First-principles data

Within r2SCAN, C1 N3 Ti4 (Cmmm, orthorhombic) (uniaxial ε_[010] = +1.6%, ε$_{⊥}$ = 0) is found to have a density of states within about 0.2 eV of the Fermi energy of 0.370 states/eV per atom, a strain energy per atom of 3.934 meV per atom and a uniaxial stress σ (positive in tension) of 8.489 GPa.
Within r2SCAN, Co2Se3 (P21/m) (+1% uniaxial strain along [001]) is found to have a density of states within about 0.2 eV of the Fermi energy of 0.348 states/eV per atom.
Al3 Au1 Ge2 In3 (P$\bar{6}$2m, hexagonal) (ε$_{biax}$ = -1.2% in the (10$\bar{1}$0) plane) was studied in LDA (remark: doubtful), where its density of states within about 0.2 eV of the Fermi energy equals 0.358 states/eV per atom.
Within LDA, Se1 Te3 W2 (Pm, monoclinic) (ε$_{biax}$ = +2.25% in the (001) plane) is found to have a density of states within about 0.2 eV of the Fermi energy of 0.247 states/eV per atom.
Within r2SCAN+SOC, Au1 Cu2 Hg1 (I$\bar{4}$m2, tetragonal) is found to have a density of states within about 0.2 eV of the Fermi energy of 0.282 states/eV per atom and an average band velocity magnitude at E$_{F}$ of 11.90 10⁵ m/s.
Within r2SCAN+rVV10, Pd7Pb (Fm-3m) (on the lattice of Ag7Pb) is found to have a density of states within about 0.2 eV of the Fermi energy of 1.455 states/eV per atom.
Within optB88-vdW, Mo1 Nb1 S4 (R3m, rhombohedral) is found to have a density of states within about 0.2 eV of the Fermi energy of 0.462 states/eV per atom.
Ni3 Sn4 (C2/m, monoclinic) (uniaxial ε_[100] = -3.6%, ε$_{⊥}$ = 0) was studied in HSEsol (remark: doubtful: the average over energy may be far from the value at the Fermi level itself, and can even change the other way), where its density of states within about 0.2 eV of the Fermi energy equals 0.306 states/eV per atom.
Ag2 Pd3 (P4/mmm, tetragonal) (biaxially strained by +2% in the (001) plane, cell otherwise fixed) was studied in r2SCAN, where its density of states within about 0.2 eV of the Fermi energy equals 0.795 states/eV per atom, its strain energy per atom equals 11.68 meV per atom and its average in-plane normal stress (+ tensile, − compressive) equals 5.401 GPa.
Ti (Pm$\bar{3}$n, cubic) was studied in PBEsol+SOC, where its density of states within about 0.2 eV of the Fermi energy equals 2.425 states/eV per atom, its max. atomic spin moment m$_{s}$ equals 0.278 Bohr magnetons and its max. abs. orbital moment on a single atom equals 0.004 Bohr magnetons.
Within HSEsol, Cd1 Hg2 Te3 (I4/mmm, tetragonal) is found to have a density of states within about 0.2 eV of the Fermi energy of 0.381 states/eV per atom.
Within HSE06, Cu1 Fe1 (P4/mmm, tetragonal) is found to have a density of states within about 0.2 eV of the Fermi energy of 0.288 states/eV per atom, a DOS spin polarization near E$_{F}$ of -30.75 % and a max. atomic spin moment m$_{s}$ of 3.066 Bohr magnetons. In the lab, Fe0.5Cu0.5 (alloy, Fm-3m) shows an ordered moment of 2.35 μB (for Fe, low-temperature saturation magnetization).
SrPd2In (Pmma) (+1% biaxial strain in the (001) plane) was studied in rMS-RPBEl, where its density of states within about 0.2 eV of the Fermi energy equals 0.406 states/eV per atom.
Within vdW-DF2, Cu1 Pd1 V3 (I4mm, tetragonal) (ε$_{biax}$ = +1.5% in the (001) plane) is found to have a density of states within about 0.2 eV of the Fermi energy of 0.890 states/eV per atom.
Within WC, LiCa2RuO6 (I4/m) is found to have a density of states within about 0.2 eV of the Fermi energy of 0.453 states/eV per atom, a DOS spin polarization near E$_{F}$ of 39.83 % and a max. atomic spin moment m$_{s}$ of 0.418 Bohr magnetons.
NpP (P63/mmc) was studied in r2SCAN (remark: doubtful: it relaxed to a cell whose proportions differ from the given one's by over 8%), where its density of states within about 0.2 eV of the Fermi energy equals 0.321 states/eV per atom, its average band velocity magnitude at E$_{F}$ equals 1.524 10⁵ m/s, its DOS spin polarization near E$_{F}$ equals 99.76 %, its polycrystalline shear modulus in the Voigt-Reuss-Hill approximation equals 23.22 GPa, its aggregate Young's modulus Y (VRH) equals 63.11 GPa and its max. atomic spin moment m$_{s}$ equals 3.659 Bohr magnetons. In experiments on NpP (NaCl type, Fm-3m), the ordered moment is 1.8 μB (for Np, smaller of two moments in 3+3- structure).